Simulation summary

Sb2Se2Te, sheet
functional: DFT-PBEsol
electron affinity: 4.9 eV

ScAgGe, (10-10) film, about 8 Å thick (on the ordered crystal's own axes), with Au for the outermost Ag
functional: DFT-PBEsol
work function: 4.1 eV

HgTe (space group F-43m), (110) surface, 13.8 Å film
functional: DFT-HSE06
electron affinity: 4.4 eV
experiment: HgTe (F-43m): electron affinity 5.5 eV

Cd1 Mo1 O6 Te1 (space group P-421m, tetragonal), atomically thin sheet, layer number N = 1
functional: optB88-vdW
calculated smallest direct gap: 3.319 eV
experiment: bulk Cd1 Mo1 O6 Te1 (tetragonal, P-421m): band gap 3.59 eV

B20 RuGe (space group P213, cubic)
functional: DFT-PBEsol
remark: doubtful: the gap is so narrow that the bands may be crossed or inverted
calculated smallest direct gap: 0.241 eV
experiment: band gap 0.15 eV (B20 cubic, ceramic, electrical resistivity)

Sb2SeTe2 (space group R-3m), sheet, 2 layers
functional: PET-OMat-S+D3(BJ) (machine-learned potential)
cleavage energy: 0.4 J/m²

manganese germanide MnGe (space group P213, cubic), (0 0 1) facet, 4.8 Å thick film
functional: DFT (LDA)
density of states within about 0.2 eV of the Fermi level: 0.974 states/eV per atom
spin polarisation near the Fermi level: -6.30 %
largest spin moment on one atom: 2.494 μB

cubic BaF2, (1 1 1) facet, 3.6 Å thick film
functional: WC
surface energy: 0.4 J/m²
experiment: surface energy 0.28 J/m² ((111) face, cleavage)

Cd2SeTe (space group P3m1), (11-20) surface, 6.8 Å film
functional: HSE06@PBE
calculated band gap: 2.3 eV

Mo1 S1 Se1 (space group P-3m1, trigonal), nitrogen-for-sulfur substitution (N_S) (site 2 of 2), 1-in-12 replacement
functional: r2SCAN+rVV10
remark: doubtful
net spin moment of the cell: 0.329 μB
largest spin moment on one atom: 0.072 μB

AlSb (space group F-43m), (110) surface, 4.4 Å film
functional: TPSS
ionization energy: 5.2 eV
experiment: ionisation energy 5.22 eV (single crystal, (110) face, 2e+17 carriers per cm³, 300 K, p-type, photoemission threshold)

HfZrC2 (space group P-6m2), (11-20) surface, 10.0 Å film
functional: PW91
remark: doubtful: it includes the strain energy of another functional's geometry
surface energy: 3.5 J/m²